Calculated properties

Formula	Symmetry	Case	observed	Method	Result
RTP (O₅PRbTi)	-	at 10 GPa	O5PRbTi (orthorhombic, Pna21) at ambient pressure: density = 3.6 g/cm³ (single crystal); O5PRbTi (Pna21): a = 12.995, b = 6.518, c = 10.582 Å (diffraction, on the paper's own axes)	PBEsol	lattice constant a 12.51 angstrom; b-axis lattice constant 6.295 angstrom; lattice constant c 10.26 angstrom; calculated density 4.018 g/cm^3; average distance from each atom to its closest neighbor 1.735 angstrom; min. P–1NN distance 1.523 angstrom
Sc₃Zn₄	#139	-	-	MACE-MPA-0 (machine-learned potential)	lowest Γ-point phonon frequency excluding acoustic modes (imaginary reported as negative) 68.30 cm-1